DFT results

At the PET-OMAD-S+D3(BJ) (machine-learned potential) level, InGa2Se2S (space group Cm) shows an average volume per atom of 23.5 Å³/atom.

According to MACE-MPA-0 (machine-learned potential), HfTiSiGeO8 (space group I-4m2) has a bulk modulus B_0 of 207 GPa.

At the PBEsol level, intermetallic NiAl4(110) surface (space group I4/m) (4.3 Å slab) shows a mean NN distance of 2.518 Å, a distance between the top and bottom atomic planes of the slab of 2.961 Å and a shortest nearest-neighbor distance of 2.492 Å.

According to PBEsol, Ti2SiGe (space group Pmmm) has an a of 3.615 Å, a cell parameter along the b axis of 3.765 Å and a lattice parameter c of 4.371 Å.

At the PBEsol level, InGa2Sb3 (indium gallium antimonide) (space group P3m1) shows a calculated gap between the highest occupied and lowest unoccupied levels of 0.000 eV.

At the PBE+D3 level, an isolated sheet of BiSbSeTe2 (space group R3m) (1-layer-thick film) (remark: doubtful) shows an electron affinity χ of 4.15 eV.

At the MACE-MPA-0 (machine-learned potential) level, N_S (next to 2 Mo and 1 Ti) in TiMo2ReS8 (titanium molybdenum rhenium sulfide) (space group Pmm2) (1 in every 16 substituted) (remark: doubtful: it includes the strain energy of another functional's geometry) shows a ΔE_sub of 1.25 eV.

At the vdW-DF-cx level, intermetallic AuCuIn4 (space group I422) shows an electronic density of states near the Fermi level (within about 0.2 eV) of 0.367 states/eV per atom.

According to PET-OMAD-S (machine-learned potential), In3Sn (space group I4/mmm) has a bulk modulus B_0 of 44 GPa.

According to PBE+D3(BJ), a sheet of Hf2SSeTe2 (space group Cm) (1 layer) has an energy of cleavage of 0.43 J/m².

At the Stillinger-Weber (force field) level, Zn3CdS2Se2 (space group Pm) shows a v_t (polycrystal) of 2.747 km s⁻¹ and a Debye temperature from elastic wave velocities of 323.5 K.

At the HSEsol level, Ga_Si in SnSi3C4 (space group P-43m) (1 in every 12 substituted) (remark: doubtful) shows a total spin magnetic moment of the cell of 0.000 μB and a maximum site-projected spin moment of 0.000 μB.

At the HSE06@PBE level, SiGeN2O(100) surface (space group P2_1) (9.5 Å slab) shows an ionization potential (IP) of 7.70 eV.

At the LDA level, Si_Nb (q = 0) in NbTi3Si4 (niobium titanium silicide) (space group Pmmm) (32-atom host supercell, chemical potentials taken from the elemental phases) shows an E_form of 1.00 eV.

According to r²SCAN+D3(BJ), V_As (q = 0) (next to 3 Ga and 1 In) in In2Ga2AlAs5 (indium gallium aluminum arsenide) (space group Cm) (30-atom host supercell, chemical potentials taken from the elemental phases) (remark: doubtful: it includes the strain energy of another functional's geometry) has an E_form of 3.42 eV.

According to PBE, a sheet of HfPt3S3Te2Se3 (remark: doubtful) has an ionization potential (IP) of 4.82 eV.

At the LDA level, K_Ba in Ba3W2O9 (barium tungsten oxide) (space group R-3c) (1 in every 6 substituted) shows a ΔE_sub of 4.69 eV.

Experiment gives Pb2O3 (P21/c) a volume of 15.28 Å³/atom (diffraction). According to MACE-MPA-0 (machine-learned potential), lead sesquioxide (Pb2O3) (space group Cmcm) has an average volume per atom of 16.4 Å³/atom.

According to PBE, a (010)-oriented surface of Zr3Ti2VC6 (zirconium titanium vanadium carbide) (space group C2/m) (14.3 Å slab) has an E_vac − E_F of 3.26 eV.

According to SCAN, Pb2MoWO8 (lead molybdenum tungsten oxide) (space group I-4) has an average volume per atom of 14.6 Å³/atom.

At the PBEsol level, wurtzite boron nitride(10-10) surface (6.6 Å slab) shows an ionization potential (IP) of 5.79 eV.

At the PBE level, a neutral O vacancy in α-TeO2 (space group P41212) (24-atom cell, Te-rich) (remark: doubtful: it includes the strain energy of another functional's geometry) shows an E_form of 0.94 eV.

According to PBE, the (010) surface of In2GaP2As (space group Imm2) (12.3 Å film) has an ionization potential (IP) of 4.97 eV.

At the r2SCAN level, a (001)-oriented surface of PdNiSi2 (palladium nickel silicide) (space group P2_1/m) (5.9 Å slab) (remark: doubtful: it includes the strain energy of another functional's geometry) shows a surface energy γ of 1.78 J/m².